DFT results

ordered In<sub>0.75</sub>Ga<sub>0.25</sub>P<sub>0.5</sub>Sb<sub>0.5</sub> (space group C2, no. 5), +3% (100) biaxial strain, out-of-plane dimension fixed by MACE-MPA-0 (machine-learned potential) → wavenumber of the lowest-lying optical phonon at the Brillouin zone centre (negative if imaginary) 56.61 1/cm
Ta<sub>2</sub>FeZn<sub>3</sub> (space group R-3m, no. 166) by DFT-PBEsol (remark: not the ground state) → mean atomic volume 13.9 Å³ per atom
TiVO<sub>4</sub> (space group Pnc2, no. 30) by PBEsol+DMFT → theoretical E<sub>gap</sub> 0.00 eV
ScAlN2 (space group I41/amd), at 8 GPa by DFT-PBEsol (remark: doubtful) → κ<sub>l</sub>,avg (300 K) 14.22 W/m·K, κ<sub>lat</sub> ⊥ c at 300 K 13.37 W/m·K, c-axis lattice thermal conductivity at 300 K 15.93 W/m·K, κ<sub>l</sub>,avg (300 K, no isotope scattering) 14.23 W/m·K
MgSn<sub>5</sub> (space group Cmmm, no. 65) by DFT-HSE06 (remark: doubtful: it relaxed to a cell whose proportions differ from the given one's by over 8%) → formation energy 0.09 eV per atom
TaPt5 (space group P2/m) by PET-OMat-S (machine-learned potential) → maximum phonon frequency at Γ (simulation cell) 182.0 1/cm
Zr<sub>2</sub>Al (space group I4/mcm, no. 140), +4.5% strain along [100], no Poisson relaxation by WC → near-Fermi-level density of states (DOS, window half-width ≈ 0.2 eV) 1.268 states/eV per atom
CsRbTe (space group F-43m) by MS2 → mean atomic volume 56.0 Å³ per atom
As2BiCsZn4 (space group P4/mmm, #123), at p = 1.5 GPa by SCAN → theoretical E<sub>gap</sub> 0.00 eV
sulvanite-type copper tantalum telluride by DFT-PBEsol → mean atomic volume 25.1 Å³ per atom
NaLiHg2I6 (space group Cm) by r2SCAN+D3(BJ) → mean atomic volume 37.1 Å³ per atom
Cu<sub>2</sub>HgIn<sub>2</sub>SeS<sub>4</sub> (space group Cm, no. 8) by DFT-PBEsol → v<sub>t</sub> (polycrystal) 2.008 km s⁻¹, θ<sub>D</sub>^el 238.9 K
aluminum orthoniobate (AlNbO<sub>4</sub>) (space group F-43m, no. 216) by BLYP → bulk elastic modulus 88 GPa
ordered AlAs<sub>0.75</sub>Sb<sub>0.25</sub> (space group P3m1, no. 156) by DFT-PBEsol → bulk elastic modulus 66 GPa
Tl2Au2Se3S (space group Amm2), -1.2% uniaxial strain along [010] by HISS (remark: doubtful) → theoretical E<sub>gap</sub> 0.59 eV
CsLiH4N2 (space group Pm) by PET-OMAD-S (machine-learned potential) (remark: without LO-TO splitting) → highest-frequency Γ mode without LO–TO splitting 3410 1/cm
TaPd<sub>2</sub> (space group Immm, no. 71), -1.5% (100) biaxial strain by DFT-HSE06 → theoretical E<sub>gap</sub> 0.00 eV
Rh<sub>2</sub>ZnAl (space group Fm-3m, no. 225), uniaxial strain ε = +2% along [001] by HISS → mean atomic volume 13.1 Å³ per atom
germanium(IV) oxide (GeO<sub>2</sub>) (space group Pbca, no. 61) by DFT-PBEsol → wavenumber of the lowest-lying optical phonon at the Brillouin zone centre (negative if imaginary) 122.9 1/cm, ε<sub>∞</sub> (isotropic average) 4.380, direction-averaged n(0) 2.093; vs observed: GeO2 (P42/mnm): electronic permittivity = 4.1 (in the basal plane); GeO2 (quartz, P3121): refractive index = 1.735
Rb<sub>2</sub>KBr<sub>3</sub> (space group P-3m1, no. 164) by DFT-HSE06 → lattice constant a 4.860 angstrom, c-axis lattice parameter 11.91 angstrom, crystal density 3.066 g/cc, ⟨d<sub>NN</sub>⟩ 3.420 angstrom
ordered In<sub>0.5</sub>Ga<sub>0.25</sub>Al<sub>0.25</sub>As (space group P-4m2, no. 115), in the In<sub>2</sub>GaAlSb<sub>4</sub> lattice by PET-OMat-S+D3(BJ) (machine-learned potential) → wavenumber of the lowest-lying optical phonon at the Brillouin zone centre (negative if imaginary) 49.22 1/cm
CuAu-ordered copper indium disulfide (space group P-4m2, no. 115) by PET-MAD-S 1.6+D3(BJ) (machine-learned potential) (remark: without LO-TO splitting) → highest-frequency Γ mode without LO–TO splitting 312 1/cm; vs observed: CuInS2 (I-42d): highest zone-centre phonon = 328 cm⁻¹ (infrared spectroscopy)
pilsenite (Bi<sub>4</sub>Te<sub>3</sub>) by DFT-PBEsol → lattice constant a 4.441 angstrom, c-axis lattice parameter 41.46 angstrom, crystal density 8.574 g/cc, ⟨d<sub>NN</sub>⟩ 3.094 angstrom; vs observed: a = 4.444 Å (powder XRD), density = 8.45 g/cm³ (pilsenite)
Li<sub>2</sub>TlI<sub>3</sub> (space group P-4m2, no. 115), external pressure of 4 GPa by TASK → theoretical E<sub>gap</sub> 3.91 eV
AgGa2Zn5 (space group C2/m), on the lattice of AgGa2Al5 by DFT-PBEsol → ⟨d<sub>NN</sub>⟩ 2.842 angstrom, ⟨d⟩ from the Zn site to its 12 NNs 2.855 angstrom
Y2TeH4 (space group R-3m) by DFT-HSE06 (remark: doubtful) → harmonic average of the effective mass of holes over crystal directions 0.155 m_e
Fe<sub>2</sub>BiSbO<sub>8</sub> (space group Immm, no. 71) by HISS (remark: not the ground state) → largest atomic spin magnetic moment 4.278 μB
ordered SnS<sub>0.4</sub>Te<sub>0.6</sub> (space group Cm, no. 8), +2% (001) biaxial strain by vdW-DF2 (remark: doubtful: it relaxed to a cell whose proportions differ from the given one's by over 8%) → wavenumber of the lowest-lying optical phonon at the Brillouin zone centre (negative if imaginary) 27.44 1/cm
LaPd<sub>2</sub>SbAs (space group Cmcm, no. 63), in the LaMn<sub>2</sub>SbAs lattice by rev-vdW-DF2 → near-Fermi-level density of states (DOS, window half-width ≈ 0.2 eV) 0.741 states/eV per atom
ordered In<sub>0.8</sub>Ga<sub>0.2</sub>As<sub>0.8</sub>Sb<sub>0.2</sub> (space group I-4m2, no. 119), +1.5% (001) biaxial strain, out-of-plane dimension fixed by PET-OMAD-S (machine-learned potential) → wavenumber of the lowest-lying optical phonon at the Brillouin zone centre (negative if imaginary) 38.86 1/cm
ordered CsGeBr<sub>0.5</sub>Cl<sub>2.5</sub> (space group Cm, no. 8) by DFT (LDA) → CBM effective mass 0.85 m_e
ordered W<sub>1.5</sub>Mo<sub>1.5</sub>Al (space group P-4m2, no. 115) by r2SCAN+SOC → mean atomic volume 15.4 Å³ per atom